Computed values

| Crystal | Space group | Case | Theory | Remark | Result | lab value |
|---|---|---|---|---|---|---|
| hafnium(IV) chloride | P2/c | - | PET-MAD-S 1.6+D3(BJ) (machine-learned potential) | - | volume 27.2 Å³ per atom | volume = 27.35 Å³/atom (diffraction) |
| Hf1 Mo3 N4 | P-3m1 | - | SevenNet-0 (machine-learned potential) | without LO-TO splitting | highest zone-center phonon 710 cm⁻¹ | - |
| Ag3 As1 O3 | R3c | - | PBEsol | doubtful | formation energy -0.57 eV per atom | - |
| In1 Te2 | P-3m1 | +1% (001) biaxial strain | r2SCAN | - | density of states within about 0.2 eV of the Fermi level 0.549 states/eV per atom | - |
| wolframite-type magnesium wolframate | - | - | r2SCAN | - | electron effective mass 2.26 electron masses | - |
| rhombohedral KNbO3 | R3m | +2% uniaxial strain along [0001] | PBE | - | lowest optical phonon at the zone centre (negative if imaginary) 162.0 cm⁻¹; mean electronic relative permittivity 4.971 | unstrained KNbO3 (Amm2): electronic permittivity = 4.5 (single crystal, at 1060 nm, square of refractive index at 1.06 um) |
| cadmium tin nitride | R3m | - | LDA | without LO-TO splitting | highest zone-center phonon 657 cm⁻¹ | - |
| As1 In1 Ni2 | Pmn2_1 | - | LDA | - | formation energy -0.30 eV per atom | - |
| La2ZnVO6 | R-3 | - | PBE+U | - | magnetic moment 0.10 μB per atom | - |
| Ga3Pb | Pm-3m | - | LDA | doubtful | density of states within about 0.2 eV of the Fermi level 0.347 states/eV per atom; mean Fermi velocity 12.84 10⁵ m/s | - |
| 4H-metallic silver | - | P63/mmc before relaxation | LDA | - | density 11.14 g/cm³; mean distance to the nearest neighbour 2.830 Å; lattice constant a 2.836 Å; lattice constant c 9.232 Å; shortest distance from Ag to another atom 2.830 Å | a = 2.886, c = 10 Å (diffraction); Ag (phase not stated): density = 10.5 g/cm³ (293 K, cubic) |
| As2 Ga1 In2 Sb1 | Imm2 | -1.5% (001) biaxial strain | MACE-MPA-0 (machine-learned potential) | - | volume 29.4 Å³ per atom | - |
| Hg2Sn2S2TeSe | Pmm2 | - | MACE-MPA-0 (machine-learned potential) | - | lowest optical phonon at the zone centre (negative if imaginary) -67.04 cm⁻¹ | - |
| Cs1 Li1 O4 Te1 | I-4 | - | PET-MAD-S 1.6 (machine-learned potential) | - | volume 20.5 Å³ per atom | - |
| In1 N2 Sc1 | P3m1 | - | MACE-MPA-0 (machine-learned potential) | - | elastic constant C44 42.94 GPa; Poisson's ratio (Hill average) 0.322; longitudinal speed of sound in a polycrystal 5.760 km/s; transverse speed of sound in a polycrystal 2.953 km/s; elastic Debye temperature 397.2 K | - |
| N3 Nb1 Ti1 V1 | Imm2 | uniaxial [100] strain of +3% | r²SCAN+rVV10 | doubtful | energy relative to the unstrained cell 7.459 meV/atom; uniaxial stress, positive in tension 9.292 GPa | - |